First-principles data

PBEsol predicts that Fe₂Co₄InAl (R3̄m) (under biaxial strain of +3.6% in the (0001) plane) has a volume per atom of 12.5 Å³/atom.
r²SCAN gives HfTaSi₂ (Pmm2) (external pressure of 2.5 GPa) a volume per atom of 16.2 Å³/atom.
r2SCAN+D3(BJ) predicts that HfPtSe₄ (C2/m) has a volume per atom of 23.7 Å³/atom.
PBEsol gives a two-dimensional structure of WMoSe₃Te a calculated VBM–CBM gap of 1.35 eV.
LDA gives ReO3-type TiF₃ (remark: doubtful: the cell isn't fully relaxed) a mean density of states in a window of roughly ±0.4 eV centred on EF of 0.514 states/eV per atom, a spin polarisation in the vicinity of the Fermi level of 69.09 %, a highest Γ-point phonon frequency of the simulation cell of 590.1 cm-1 and a max. atomic spin moment ms of 0.866 Bohr magnetons.
PBE predicts that PtPd2NiSi4 (Pm) (+3% biaxial strain in the (001) plane) has a mean density of states in a window of roughly ±0.2 eV centred on EF of 0.254 states/eV per atom.
PBE gives CsCl-type CsAu (Pm-3m) (+2% uniaxial strain along [110]) a lowest zone-center optical phonon frequency (negative if imaginary) of 42.48 cm-1 and an average high-frequency dielectric constant of 4.914.
LDA gives h-BN (P63/mmc) (+2% biaxial strain in the (0001) plane, other dimensions held) a calculated min. direct gap of 3.263 eV. In the lab, BN (hexagonal (h-BN), P63/mmc) shows a smallest direct gap of 6.45 eV (film, doped, 300 K, photocurrent excitation spectroscopy).
PBE gives zinc-blende ZnS (F-43m) (+1.6% biaxial strain in the (001) plane) a directionally averaged hole effective mass (harmonic mean) of 0.368 m_0, an E_strain of 2.760 meV/atom and an avg. in-plane stress (+ = tension) of 1.342 GPa. Measurements on unstrained ZnS (zincblende, F-43m) find a hole mass of 0.59 m_e (300 K).
PBEsol predicts that InAlO₃ (R32) (uniaxial [11̄00] strain of +1.5%) (remark: doubtful) has a directionally averaged hole effective mass (harmonic mean) of 1.652 m_0.
PBEsol gives a two-dimensional structure of HfSSe a lowest zone-center optical phonon frequency (negative if imaginary) of -25.97 cm-1.
PBE gives MoGeSi (Pnma) (under biaxial strain of +2.4% in the (001) plane) a mean density of states in a window of roughly ±0.4 eV centred on EF of 0.119 states/eV per atom.